DFT results

compound  space group  measured  theory  remark  E_form [eV/atom]
rhombohedral GeSb2SeTe3  R3m, rhombohedral  -  PET-MAD-S 1.6 (machine-learned potential)  doubtful: it includes the strain energy of another functional's geometry  -0.12
GeSn3O8  P3  -  PBE  doubtful: it includes the strain energy of another functional's geometry  -1.33
monoclinic PdNi3Ge2Si2  Pm, monoclinic  -  PBE  -  -0.37
tetragonal ScAlN2  P4/mmm, tetragonal  -  LDA  -  -1.79
tetragonal CoRu  P4/mmm, tetragonal  -  PBE  -  0.17
Nb2WCN2  Pm  -  PBEsol  -  -0.78
Si3P4  P63/m  -  LDA  doubtful: it includes the strain energy of another functional's geometry  0.09
Cr3Mo3CN5  P3m1  -  MACE-MPA-0 (machine-learned potential)  -  -0.25
Pb3C2Ge  P3m1  -  LDA  doubtful: it includes the strain energy of another functional's geometry  1.21
α-GeSe  Pnma  formation enthalpy -50.3 kJ/mol (298.15 K, fluorine combustion calorimetry)  rev-vdW-DF2  -  -0.25
monoclinic SnPtS2Se2  Pm, monoclinic  -  r2SCAN+D3(BJ)  -  -0.51
monoclinic Pd2NiPtGe4  Pm, monoclinic  -  MACE-MPA-0 (machine-learned potential)  -  -0.42
tetragonal AlTaO4  I41md, tetragonal  -  LAK  doubtful: it includes the strain energy of another functional's geometry  -3.26
tetragonal WMoO6  P4/mmm, tetragonal  -  PBE  doubtful: it includes the strain energy of another functional's geometry  -1.98
tetragonal Ru4HfTiSi4  P4/mmm, tetragonal  -  PBEsol  -  -0.65
rhombohedral B4Si  R-3m, rhombohedral  formation enthalpy -86.56 kJ/mol, or -0.1794 eV/atom (298 K)  MACE-MPA-0 (machine-learned potential)  -  0.18
cubic SrPbO3  Pm-3m, cubic  SrPbO3 (Pnma): formation enthalpy -949.4 kJ/mol (powder, 298.15 K, isoperibol solution calorimetry in 6M HCl)  SevenNet-0 (machine-learned potential)  -  -1.64
monoclinic HfZrO4  C2/m, monoclinic  -  SevenNet-0+D3(BJ) (machine-learned potential)  -  -3.46
CrReS4  P2/m  -  r²SCAN  doubtful: it includes the strain energy of another functional's geometry  -0.45
TaNbSe5  Pm  -  LDA  doubtful: it includes the strain energy of another functional's geometry  -0.34
trigonal TiSiC2  P3m1, trigonal  -  r²SCAN  doubtful: it includes the strain energy of another functional's geometry  -0.28
51R-SiC  -  SiC (phase not stated): formation enthalpy -65.3 kJ/mol (298 K, marked uncertain)  revPBE+D3(BJ)  doubtful: it includes the strain energy of another functional's geometry  -0.35
orthorhombic TaSbS5  Amm2, orthorhombic  -  PBEsol  -  -0.23
tetragonal Pb5S3Te2  I-4m2, tetragonal  -  PET-OMat-S (machine-learned potential)  -  -0.33
monoclinic PbGeSi2O8  Pm, monoclinic  -  PBE  -  -1.76
orthorhombic NaMgHBr2  Pmmm, orthorhombic  -  PBEsol+D3(BJ)  -  -1.34
trigonal Re4SeTe7  P3m1, trigonal  -  r²SCAN  doubtful: it includes the strain energy of another functional's geometry  0.14
orthorhombic TaWN2  Imm2, orthorhombic  -  PET-OMAD-S (machine-learned potential)  -  -0.87
tetragonal In2GaAlSb4  P-4m2, tetragonal  -  PBEsol  -  -0.09
orthorhombic In3B2AlSb6  C222, orthorhombic  -  PBEsol  -  0.23
tetragonal Sr2HfTaO6  I4/m, tetragonal  -  r2SCAN+rVV10  doubtful: it includes the strain energy of another functional's geometry  -3.48
Ge3SO6  Cmcm  -  r2SCAN+rVV10  -  -1.27